Calculated properties

| Compound | Symmetry | Case | Method | Remark | Result | observed |
|---|---|---|---|---|---|---|
| Ga3InBa | I-4m2, No. 119 | +3% biaxial strain parallel to (001), zero out-of-plane strain | r2SCAN | - | lowest q = 0 optical phonon frequency ν_opt (minus sign if imaginary) 50.98 cm^-1 | - |
| Zn4Ca2B4ON | Cmmm, No. 65 | - | LDA | doubtful: it includes the strain energy of another functional's geometry | ΔHf -0.55 eV per atom | - |
| ordered Mg0.2Hg0.6Zn0.2Te | R3m, No. 160 | uniaxially strained by +2.4% along [11-20] | PBEsol | without LO-TO splitting | ω_max(Γ) 256 cm^-1 | - |
| SnYLa2 | P4/mmm, No. 123 | - | WC | - | density of states within about 0.2 eV of the Fermi energy 1.294 states/eV per atom; mean magnitude of the group velocity on the Fermi surface 2.945 10⁵ m/s | - |
| SnSbAsO6 | P312, No. 149 | - | r2SCAN | - | lowest q = 0 optical phonon frequency ν_opt (minus sign if imaginary) 46.42 cm^-1 | - |
| ordered AlAs0.75Sb0.25 | Pmm2, No. 25 | under biaxial strain of +0.5% in the (001) plane | PET-OMAD-S (machine-learned potential) | - | orientation-averaged phonon thermal conductivity at 300 K 34.53 W/(m K); mean κ_lat of the monoisotopic crystal at T = 300 K 34.86 W/(m K) | - |
| Hg3SnMg2Se3Te3 | Cm, No. 8 | constrained to the Mg2ZnHg3Se3Te3 lattice | HSE06 | - | theoretical minimum direct energy gap 1.515 eV | - |
| ZnLiSH | R-3m, No. 166 | - | PBEsol | - | elastic modulus C13 24.34 GPa; elastic modulus C33 48.42 GPa; elastic modulus C44 22.87 GPa; Poisson's ratio (Hill) 0.259; polycrystalline P-wave velocity 4.900 km/s; vt (polycrystal) 2.794 km/s | - |
| Al4MgAs4Se | R3m, No. 160 | - | TPSS | - | theoretical band gap 1.45 eV | - |
| MgTe | R-3m, No. 166 | uniaxially strained by -3% along [11-20] | r2SCAN+D4 | - | volume 33.0 Å³/atom | unstrained MgTe (P63mc): volume 33.00 Å³/atom (diffraction) |
| VInO4 | Cmcm, No. 63 | - | PBE0 | - | theoretical band gap 5.43 eV | - |
| Ga7N3Sb4 | R3, No. 146 | - | AM05 | doubtful: it includes the strain energy of another functional's geometry | ΔHf -0.06 eV per atom | - |